First-principles data

With r²SCAN, we obtain for Sc2RuPt (space group P4/mmm) (+1% biaxial strain in the (100) plane) a calculated band gap of 0.00 eV.

With HSE, we obtain for Ti$_2$SiC (space group P4/mmm) (uniaxial [100] strain of -1%) (remark: without LO-TO splitting) a top optical phonon of 568 cm⁻¹.

Calculations on La2TaNb3Ru4 (space group C222) with GGA-PBEsol yield a calculated band gap of 0.00 eV.

With r²SCAN, we obtain for BeMg$_2$Zn$_2$Te$_5$ (space group R3m) (uniaxial [1-100] strain of +1.2%) (remark: without LO-TO splitting) a top optical phonon of 467 cm⁻¹.

With r²SCAN, we obtain for Fe$_4$TiSi$_3$ (space group P4/mmm) a calculated smallest direct gap of 0.185 eV.

With WC, we obtain for AgSn4 (space group Ccce) (remark: without LO-TO splitting) a top optical phonon of 152 cm⁻¹.

Calculations on Cu$_2$Al$_2$SeS$_3$ (space group C2) (uniaxial [010] strain of +2%) with r2SCAN+D3(BJ) yield an energy relative to the unstrained cell of 1.493 meV/atom and a uniaxial stress, positive in tension of 1.299 GPa.

With PBEsol0, we obtain for BeCdSeTe (space group Pmm2) (uniaxial [001] strain of +1.5%, laterally clamped) a calculated band gap of 2.33 eV.

With SOGGA, we obtain for Cs2RbAsF6 (space group Fm-3m) a lowest optical phonon at the zone centre (negative if imaginary) of -49.27 cm⁻¹, a mean electronic relative permittivity of 2.516, a long-wavelength refractive index (mean over directions) of 1.586 and a birefringence (extraordinary less ordinary index) of 0.000.

Calculations on AlPO$_4$ (space group Cmmm) with GGA-PBEsol yield a calculated smallest direct gap of 3.177 eV.

With GGA-PBEsol, we obtain for PdCuIn$_4$ (space group I422) a bulk modulus of 88 GPa.

With PET-OMAD-S (machine-learned potential), we obtain for Nb$_6$SnIr (space group Pm-3) a shear modulus (Hill average) of 70.88 GPa, a Young's modulus (Hill average) of 187.7 GPa, a highest zone-centre vibration of the computed cell of 240.1 cm⁻¹, a Poisson's ratio (Hill average) of 0.324, a longitudinal speed of sound in a polycrystal of 5.126 km/s and a transverse speed of sound in a polycrystal of 2.616 km/s.

Calculations on InAlN$_2$ (space group I-42d) (uniaxial [001] strain of -1%) with GGA-PBEsol yield a calculated band gap of 1.32 eV. Experimentally, Al0.5In0.5N (alloy, wurtzite, P63mc) has an optical gap of 2.56 eV (film, sputtered on sapphire, degenerate n-type 10^20-10^21 cm-3, Burstein-Moss shifted).

Calculations on HfRuIrAl (space group F-43m) with GGA-PBEsol yield an energy of formation of -0.95 eV per atom.

Calculations on Sc2InN3 (space group Immm) (at 15 GPa) with r²SCAN yield a lowest optical phonon at the zone centre (negative if imaginary) of 161.0 cm⁻¹, a mean lattice thermal conductivity at 300 K of 26.70 W/(m K) and a mean lattice thermal conductivity at 300 K with a single isotope of each element of 26.74 W/(m K).

Calculations on InGaN2 (space group R3m) (+1% biaxial strain in the (0001) plane) with HSE yield a calculated band gap of 1.22 eV. In experiments on In0.5Ga0.5N (alloy, wurtzite, P63mc), the band gap is 1.75 eV (film, 295 K, optical absorption).

Calculations on La3NiAl5 (space group P-62m) with GGA-PBEsol yield an energy of formation of -0.43 eV per atom.

Calculations on Ti3VCr2N6 (space group C2/m) with r²SCAN yield a density of 5.724 g/cm³, a mean distance to the nearest neighbour of 2.084 Å, a lattice constant a of 5.209 Å, a lattice constant b of 8.979 Å, a lattice constant c of 5.055 Å and a β of the conventional cell of 110.1 °.

Calculations on Ga$_4$NP$_2$As (space group Cm) ((001)-plane biaxial strain: +2.4%) with r2SCAN+rVV10 (remark: doubtful: the gap is so narrow that the bands may be crossed or inverted) yield a calculated smallest direct gap of 0.023 eV.

Calculations on Pb3SSeTe (space group P3m1) with GGA-PBEsol yield a mean electron mass of 0.12 electron masses.

Calculations on CuCdGaS3 (space group Cm) (+3% biaxial strain in the (001) plane, other dimensions held) with GGA-PBEsol (remark: doubtful: the gap is so narrow that the bands may be crossed or inverted) yield a calculated band gap of 0.04 eV.

Calculations on TaNb$_3$V$_4$Al$_4$ (space group Pmm2) with r²SCAN yield a density of states within about 0.4 eV of the Fermi level of 0.807 states/eV per atom.

Calculations on Rh3Ag2Sb (space group P-3m1) (-2.4% biaxial strain in the (0001) plane) with GGA-PBEsol (remark: without LO-TO splitting) yield a top optical phonon of 241 cm⁻¹.

Calculations on RbHgF (space group P4/nmm) (in the unit cell of CsHgF) with PBEsol+D3 yield a calculated smallest direct gap of 1.631 eV.

With PBE0+SOC, we obtain for B$_3$P$_2$Sb (space group P-4m2) a volume of 13.5 Å³ per atom.

Calculations on InAl4P4Sb (space group R3m) (-1.5% uniaxial strain along [11-20]) with GGA-PBEsol yield an energy relative to the unstrained cell of 1.707 meV/atom and a uniaxial stress, positive in tension of -1.594 GPa.

With r²SCAN, we obtain for FrRb$_2$TaO$_4$ (space group I-42m) a calculated smallest direct gap of 3.949 eV.

Calculations on Ca$_2$Cu$_2$PAs (space group P-6m2) (uniaxial [1-100] strain of +1.6%, laterally clamped) with HSE yield a calculated smallest direct gap of 1.338 eV, an energy relative to the unstrained cell of 2.666 meV/atom and a uniaxial stress, positive in tension of 2.695 GPa.

With r²SCAN, we obtain for Mg$_3$BeSe$_2$Te$_2$ (space group R3m) an energy of formation of -1.07 eV per atom.

With WC, we obtain for Mg$_2$MnHgTe$_4$ (space group P3m1) (remark: not the ground state) a volume of 33.7 Å³ per atom.

With GGA-PBEsol, we obtain for MoSiSb (space group I4mm) a volume of 16.7 Å³ per atom.

With r²SCAN, we obtain for Ga$_6$Se$_5$S (space group P3m1) (remark: doubtful: it includes the strain energy of another functional's geometry) an energy of formation of -0.71 eV per atom.